Computed values

As$_6$Ca$_5$Ga$_2$ (Pbam), +1.2% equibiaxial strain in (100) | DFT (PBEsol) | cell volume per atom 23.8 Å³/atom; vs measured: unstrained As6Ca5Ga2 (Pbam): volume 23.90 Å³/atom (diffraction)